formula & space group & system & theory & remark & result & experiment \\
\hline
Sr-Rh-Sn compound Sr$_2$Rh$_2$Sn & Fdd2 & - & r²SCAN & - & magnetic moment per atom 0.00 μ_B/atom & - \\
CaMnF$_4$ (calcium manganese fluoride) & I4$_1$/amd & - & r²SCAN & - & computed energy gap 4.45 eV & - \\
HgF$_4$ (mercury fluoride) & P2$_1$/c & - & optB86b-vdW & - & formation energy from the elements -1.01 eV/atom & - \\
AcMn$_7$O$_{12}$ (actinium manganese oxide) & Im$\bar{3}$ & - & r²SCAN & - & formation energy from the elements -2.31 eV/atom & - \\
MnFeO$_2$ (manganese iron oxide) & Pnma & - & r2SCAN+U & - & formation energy from the elements -1.67 eV/atom & - \\
BaSO$_4$ & P$\bar{1}$ & - & r²SCAN & - & r2SCAN electronic dielectric constant 2.80 & - \\
Ta$_2$CrB$_2$ (tantalum chromium boride) & P4/mbm & - & r²SCAN & - & theoretical density 12.82 g/cm³; ΔE vs. competing phases -21 meV per atom; atomisation energy per atom 7.08 eV/atom; total DOS at the Fermi energy 0.27 per eV per atom & - \\
CsBePO$_4$ & Pnma & - & r2SCAN0 & - & computed direct gap E$_g$^dir 8.29 eV; theoretical density 4.02 g/cm³; ΔE vs. competing phases -90 meV per atom & - \\
Ag2MnSnSe4 & I-42m & - & GGA-PBE & - & formation energy from the elements -0.28 eV/atom & - \\
O3-LiCrO$_2$ & - & - & r2SCAN linear response & - & θ$_{CW}$ (linear response) -393 K & Curie-Weiss temperature -570 K (α-NaFeO2 type) \\
LiFeF4 & I41md & - & PBE0 & - & magnetic moment per atom 0.00 μ_B/atom & - \\
LaTiBO5 & P31 & - & r²SCAN & - & r2SCAN electronic dielectric constant 4.15 & - \\
LiLuSiO4 & Pbcn & - & HSE06 & - & magnetic moment per atom 0.00 μ_B/atom & - \\
CdGa2S4 & P-42c & - & r²SCAN & - & theoretical density 4.02 g/cm³; atomisation energy per atom 3.49 eV/atom & CdGa2S4 (tetragonal chalcopyrite type, I-4): density 4.032 g/cm³ (calculated from lattice parameters) \\
tavorite-type LiAl(PO$_4$)F & - & - & PBE0 & - & DFT-PBE0 energy gap E$_g$ 8.92 eV & - \\
BaZnSi & P63/mmc & - & r²SCAN & - & theoretical density 4.75 g/cm³; ΔE vs. competing phases -30 meV per atom; atomisation energy per atom 3.19 eV/atom; total DOS at the Fermi energy 0.21 per eV per atom & - \\
CsKTe (cesium potassium telluride) & F$\bar{4}$3m & - & HSE06 & - & computed direct gap E$_g$^dir 2.92 eV & - \\
K2Sr(OH)2Se·6H2O & P4mm & - & r2SCAN+rVV10 & - & formation energy from the elements -1.29 eV/atom & - \\
NaLa$_2$PS$_2$ & P$\bar{3}$m1 & compare: mixture & PBEsol against the same mixture & - & PBEsol energy relative to the mixture of competing phases 4 meV per atom & - \\
LiCo$_3$O$_4$ (lithium cobalt oxide) & Pmn2$_1$ & - & r²SCAN & - & computed energy gap 0.00 eV & - \\
MgCdV2O6 & P21/m & - & r²SCAN & - & theoretical density 4.49 g/cm³; ΔE vs. competing phases 25 meV per atom; atomisation energy per atom 5.37 eV/atom & - \\
RbLaTc$_2$O$_6$ (rubidium lanthanum technetium oxide) & P4/mmm & - & r²SCAN & - & magnetic moment per atom 0.00 μ_B/atom & - \\
double perovskite Ba$_2$MnMoO$_6$ & Fm$\bar{3}$m & - & r2SCAN+U & - & magnetic moment per atom 0.00 μ_B/atom & - \\
Hf$_3$Pt$_3$Sb$_4$ (hafnium platinum antimonide) & I$\bar{4}$3d & - & r²SCAN & - & formation energy from the elements -0.79 eV/atom & - \\
Ga$_4$SiS$_4$ & I$\bar{4}$ & - & r²SCAN & - & average volume per atom 22.0 Å³ per atom & - \\
Mn$_2$GeP & Pmma & - & r²SCAN & - & magnetic moment per atom 1.57 μ_B/atom & - \\
CdGeO3 & P21/c & - & r²SCAN & - & average volume per atom 14.8 Å³ per atom & CdGeO3 (C2/c): volume 13.41 Å³/atom (diffraction) \\
AgBS$_3$ & Cc & - & r²SCAN & - & theoretical density 3.88 g/cm³; ΔE vs. competing phases 8 meV per atom; atomisation energy per atom 3.89 eV/atom & - \\
Li$_2$CaSiO$_4$ & I$\bar{4}$2m & - & derived from r2SCAN and from AFQMC on cohesion (with the RPA's size correction) & - & E$_{coh}$/V (AFQMC) 0.544 eV/Å³ & - \\
LuAcS$_3$ (lutetium actinium sulfide) & Cmcm & - & r²SCAN & - & computed energy gap 1.27 eV & - \\
HoAuSb (holmium gold antimonide) & F$\bar{4}$3m & - & r²SCAN & 4f levels left out & computed energy gap 0.00 eV & - \\
KSc$_2$InSe$_4$ (potassium scandium indium selenide) & P$\bar{6}$m2 & - & r2SCAN+rVV10 & - & average volume per atom 25.3 Å³ per atom & - \\